Computed values

formula & space group & case & theory & remark & result & expt. \\
\hline
Ga$_{3}$P$_{2}$As & P3m1 & aluminum dopant on a gallium site (next to 4 P), 1/12 substitution & HSE06@PBE & - & calculated largest spacing between adjacent energy levels near the Fermi level 2.031 eV; calculated electronic gap between occupied and empty levels 2.031 eV & - \\
(010) VMoGe$_{4}$ surface & P2$_{1}$/m & 6.9 Å thick & PW91 & doubtful: it includes the strain energy of another functional's geometry & γ$_{surf}$ 1.56 J m⁻² & - \\
B$_{4}$Sb$_{3}$As & P$\bar{4}$3m & - & PET-OMAD-S (machine-learned potential) & - & S-wave velocity of the polycrystalline material 3.522 km s⁻¹; elastic Debye temperature θ$_{D}$ 453.6 K & - \\
tungstenite (WS$_{2}$) & P6$_{3}$/mmc & 2D sheet, 1L nanosheet & DFT-LDA & - & electron affinity χ 4.00 eV & WS2 (R3m): electron affinity = 3.62 eV (film, 1 layer, inverse photoemission with UPS) \\
CaZn$_{2}$P$_{2}$ & C2/m & at a (11$\bar{2}$0) biaxial strain of +1.5% & DFT (PBEsol) & - & unit-cell parameter a 7.009 angstrom; b 3.959 angstrom; lattice parameter c 6.833 angstrom & - \\
HfGeZrTiO$_{8}$ & Pm & nitrogen dopant on an oxygen site (next to 1 Hf and 2 Ti), N doping level: 12.5% & DFT (PBEsol) & - & calculated largest spacing between adjacent energy levels near the Fermi level 0.804 eV; calculated electronic gap between occupied and empty levels 0.282 eV & - \\
(100) CaN$_{2}$ surface & I4/mmm & 3.5 Å thick & DFT (PBEsol) & - & γ$_{surf}$ 0.62 J m⁻² & - \\
ordered CrBr$_{0.5}$Cl$_{2.5}$ & - & 2D sheet & DFT (PBEsol) & - & mean nearest-neighbor separation 2.343 angstrom; thickness t measured between outermost atomic centres 2.794 angstrom; unit-cell parameter a 5.952 angstrom; b 10.45 angstrom; average bond length from Br to its 2 closest atoms 2.469 angstrom; average bond length from Cl to its 2 closest atoms 2.326 angstrom & - \\
Sb & - & (0001)-cut slab, thickness of about 7 Å, with substitution of the outermost Sb by As & revPBE & - & average DOS within approximately ±0.2 eV of the Fermi level 0.152 states/eV per atom & - \\
(100) IrPtGe$_{2}$ surface & Pmn2$_{1}$ & 7.4 Å thick & DFT (PBEsol) & - & average DOS within approximately ±0.2 eV of the Fermi level 0.581 states/eV per atom & - \\
ZrTa$_{2}$Ga$_{9}$ & C2/m & - & SevenNet-0 (machine-learned potential) & - & Voigt–Reuss–Hill shear modulus 22.97 GPa; aggregate Young's modulus Y (VRH) 64.33 GPa & - \\
NbV$_{3}$S$_{4}$Se$_{4}$ & - & 2D sheet & RPBE & doubtful: it includes the strain energy of another functional's geometry & ΔE$_{mix}$ vs. isostructural 2D VSSe and 2D NbSSe 2.038 meV atom⁻¹ & - \\
Co3Al4 & C2/m & (001) surface, 4.5 Å film & DFT (PBE) & - & average DOS within approximately ±0.2 eV of the Fermi level 1.040 states/eV per atom & - \\
PtPdTe4 & P21/c & neutral Te-on-Pt antisite, 24-atom cell, from the pure elements & rev-vdW-DF2 & doubtful & E$_{form}$ 2.67 eV & - \\
Co$_{2}$TiSnO$_{6}$ & R3 & - & DFT (PBEsol) & doubtful: it includes the strain energy of another functional's geometry & formation energy per atom -1.68 eV/atom & - \\
Mg5Hg3 & P63/mcm & Al substituting for Hg, 1 in 12 & DFT (PBE) & doubtful & average DOS within approximately ±0.4 eV of the Fermi level 0.306 states/eV per atom & - \\